ordered Hf₀.₅Ti₀.₅O₂ [C2/m, no. 12], (001) face, 19.4 Å thick film by CHGNet 0.3.0+D3(BJ) (machine-learned potential) -> specific surface energy 0.68 J m-2
titanium dioxide, (101) film, thickness of about 10 Å, with substitution of the outermost O by Se by LAK -> computed minimum direct band gap 1.324 eV
beta-Ga2O3 [C2/m], (100) surface, 17.9 Å film by DFT (LDA) -> electron affinity (EA) 5.22 eV; vs observed: electron affinity 4 eV (single crystal, (100) face, photoemission spectroscopy)
AlVSe₄ [P2/m, no. 10], sheet, 1L by DFT (LDA) (remark: doubtful) -> E_vac − EF 5.63 eV
YAl3N4 [C2/m], Cd substituting for Al (6-fold site), 1 in 12 by DFT-PBE -> substitution energy 4.53 eV
magnesium hafnate [R3c, no. 161] by DFT-PBE -> static relative permittivity 17.7
antimony trioxide [Pccn, no. 56], (001) face, 10.8 Å thick film by MACE-MPA-0 (machine-learned potential) -> specific surface energy 0.61 J m-2
InGaNAs [R3m, no. 160], (112̄0) face, 5.4 Å thick film by DFT-PBEsol -> electron affinity (EA) 4.58 eV
orthorhombic platinum silicide [Pnma, no. 62] by DFT-PBEsol -> V/N 14.9 A^3/atom; vs observed: volume 14.95 Å³/atom (diffraction)
IrPd₃ [P3̄m1, no. 164], (101̄0) face, 7.0 Å thick film by PET-OMat-S (machine-learned potential) -> specific surface energy 1.45 J m-2
SeS [C2], neutral S-on-Se antisite (site 1 of 2), 24-atom cell by PBE0@PBE -> computed max. energy gap near EF 2.353 eV, computed energy separation between the highest filled and lowest empty states 2.353 eV
ordered Ga₀.₈Al₀.₂As [Cm, no. 8], neutral Ga vacancy (V_Ga) (site 1 of 4), 30-atom cell, chemical potentials of the pure elements by MACE-MPA-0 (machine-learned potential) -> ΔEf 2.35 eV